Calculated properties

cubic Ba2CrVO6 in Fm-3m; PBE+U; volume per atom 12.7 Å3/atom
rhombohedral HfZr2Ti2N5 in R3m, +0.8% biaxial strain in the (0001) plane; GGA-PBEsol; volume per atom 10.8 Å3/atom
HfZrCN in P3m1; r²SCAN+rVV10; volume per atom 12.2 Å3/atom
rhombohedral Sc3GaO6 in R-3; GGA-PBE; volume per atom 11.5 Å3/atom
spinel Sn3N4 in Fd-3m; r²SCAN; volume per atom 13.2 Å3/atom
monoclinic Ga3AlO6 in Cm, -1% uniaxial strain along [010]; PET-MAD-S 1.6+D3(BJ) (machine-learned potential); volume per atom 10.0 Å3/atom
orthorhombic Li2MnSiO4 in Fmm2, -1% biaxial strain in the (100) plane; GGA-PBEsol; volume per atom 10.2 Å3/atom [experimental value: unstrained Li2MnSiO4 (Pmn21): volume 10.52 Å³/atom (295 K, diffraction)]
monoclinic LaPb2TaO6 in C2/m, -2.4% biaxial strain in the (001) plane; r²SCAN; volume per atom 15.3 Å3/atom